crystal & symmetry & system & functional & remark & result & experimental value \\
\hline
orthorhombic Cu2PbS2Te & Imm2 & - & DFT-r2SCAN & doubtful: it relaxed to a cell whose proportions differ from the given one's by over 8% & calculated electronic band gap 0.0 eV & - \\
scheelite-type lutetium vanadate & I41/a & +2.4% axial strain in the [100] direction & DFT-PBEsol & - & electron band mass 2.11 m0 & - \\
monoclinic MnO (manganous oxide) & Cm & at a pressure of 2 GPa & rigid-ion Morse (force field) & doubtful: it relaxed to a cell whose proportions differ from the given one's by over 8% & volume 14 Å3/atom & MnO (Fm-3m) at ambient pressure: volume = 10.96 Å³/atom (diffraction) \\
hexagonal ordered Si0.5Sn0.5 & P63mc & (0001) biaxial strain, ε = +1% & WC & - & calculated electronic band gap 0.0 eV & - \\
Na2Se5 & C2/m & - & DFT-PBEsol & - & volume 24 Å3/atom & - \\
monoclinic C2CuN2Se2 & P21/c & cell parameters taken from C2HgN2Se2 & DFT (LDA) & - & net spin moment 0.1 Bohr magnetons per atom & - \\
rhombohedral Co2CrGaO6 & R3 & (0001) biaxial strain, ε = -0.8% & DFT-PBEsol & - & photon energy at which the absorption coefficient reaches 10 μm⁻¹ 0.651 eV; reflectance at 589 nm 41.31 %; index of refraction n for 589 nm light 2.151; extinction coefficient k at 589 nm 2.175; index of refraction n for 193 nm light 1.770; extinction coefficient k at 193 nm 1.379 & - \\
Au3Ge & I4/mmm & - & DFT-r2SCAN & - & volume 18 Å3/atom & - \\
tetragonal ordered TiGe0.5Si0.5O4 & I-4 & - & DFT-r2SCAN & - & crystal density 4.887 g cm⁻³; average distance from each atom to its closest neighbor 1.761 Å; unit cell dimension a 4.637 Å; unit-cell edge length c 10.25 Å; ⟨d⟩ from the Ti site to its 8 NNs 2.107 Å & - \\
rhombohedral Zr4CuZnGa2 & R-3m & - & DFT-r2SCAN & - & average DOS within approximately ±0.2 eV of the Fermi level 0.676 states/eV per atom & - \\
Ba3PtO4 & R-3c & - & PET-OMat-S (machine-learned potential) & - & lowest q = 0 optical phonon frequency ν_opt (minus sign if imaginary) -145.7 cm^-1 & - \\
monoclinic Mg2ZnSnO4 & C2/m & - & DFT-PBEsol & doubtful: it relaxed to a cell whose proportions differ from the given one's by over 8% & compression modulus 133 GPa & - \\
hexagonal Sn3Ti3CoSeS & P-6 & - & DFT-r2SCAN & - & average DOS within approximately ±0.2 eV of the Fermi level 0.827 states/eV per atom & - \\
orthorhombic Ba3RuO5 & Immm & - & vdW-DF-C09 & doubtful: it includes the strain energy of another functional's geometry & formation energy -2.6 eV/atom & - \\
tetragonal SrIr2Si2 & I4/mmm & - & DFT-PBEsol & without LO-TO splitting & highest optical phonon frequency at Γ 402 cm^-1 & - \\
Pt2Ni3Pb4 & P3m1 & at 3 GPa & PET-OMat-S (machine-learned potential) & - & volume 19 Å3/atom & - \\
tetragonal PtIn2 & I4/mcm & - & DFT-r2SCAN & - & average DOS within approximately ±0.4 eV of the Fermi level 0.381 states/eV per atom & - \\
orthorhombic ordered Ba0.5Ca0.5InBi2 & Imma & - & PET-OMAD-S (machine-learned potential) & - & compression modulus 36 GPa & - \\
monoclinic K2PdHg2Cl8 & C2/m & - & DFT-PBEsol & - & volume 26 Å3/atom & - \\
rhombohedral LaCrSe3 & R-3 & - & DFT-r2SCAN & doubtful: the gap is so narrow that the bands may be inverted & electron band mass 0.63 m0 & - \\
orthorhombic Ca2Al2O5 (C2A) & Ima2 & at a pressure of 8 GPa & DFT-HSE06 & - & calculated electronic band gap 5.5 eV & - \\
tetragonal Hf2FePdP2 & P-4m2 & - & MS1 & - & calculated smallest valence-to-conduction band gap at the same k-point 1.478 eV & - \\
tetragonal Pt4CuZn3 & I4/mmm & - & SevenNet-l3i5 (machine-learned potential) & - & formation energy -0.5 eV/atom & - \\
tetragonal Zn2AuGaSe4 & I-42m & - & DFT-HSE06 & - & calculated smallest valence-to-conduction band gap at the same k-point 1.327 eV & - \\
orthorhombic Sr2Ga2Bi & Cmmm & - & DFT-HSE06 & - & average DOS within approximately ±0.2 eV of the Fermi level 0.435 states/eV per atom & - \\
tetragonal Ca2InBi5 & I4/mmm & - & DFT-HSE06 & - & average DOS within approximately ±0.2 eV of the Fermi level 0.464 states/eV per atom & - \\
δ-Ni5Ga3 & - & - & DFT-PBEsol & - & crystal density 9.129 g cm⁻³; average distance from each atom to its closest neighbor 2.435 Å; unit cell dimension a 6.661 Å; unit-cell edge length b 7.426 Å; unit-cell edge length c 3.696 Å; mean first-shell distance ⟨R⟩ for the Ni site 2.606 Å & a = 6.72, b = 7.53, c = 3.77 Å (diffraction, on the paper's own axes) \\
tetragonal AgZn2GaO4 & I-42m & - & DFT-HSE06 & - & unit cell dimension a 4.845 Å; unit-cell edge length c 8.704 Å; crystal density 6.051 g cm⁻³; average distance from each atom to its closest neighbor 1.947 Å; minimum first-shell distance around O 1.851 Å; maximum distance from O to its first-shell neighbors 2.005 Å & - \\
SO2Cl2 & Fdd2 & - & ωB97X & - & calculated smallest valence-to-conduction band gap at the same k-point 11.19 eV & - \\
rhombohedral CoPd5 & R32 & at a pressure of 6 GPa & DFT-PBEsol & - & average DOS within approximately ±0.2 eV of the Fermi level 1.316 states/eV per atom; spin polarization near the Fermi level -64.31 %; maximum atom-resolved spin moment 2.136 μ_B; magnetocrystalline anisotropy energy (positive for an easy axis) -0.078 meV atom⁻¹; magnetocrystalline anisotropy energy per unit volume (positive values favor an easy axis) -0.916 MJ/m³; element-resolved orbital moment for the most magnetic element 0.115 μ_B & - \\
rhombohedral LiCr11O17 & R3m & - & PBE+U & - & calculated band gap on the k-point mesh, which may exceed the true gap (0 if below 0.1 eV) 0.00 eV & - \\
orthorhombic IrCo6Ni5 & Cmmm & - & r2SCAN+rVV10 & doubtful: it includes the strain energy of another functional's geometry & formation energy 0.0 eV/atom & - \\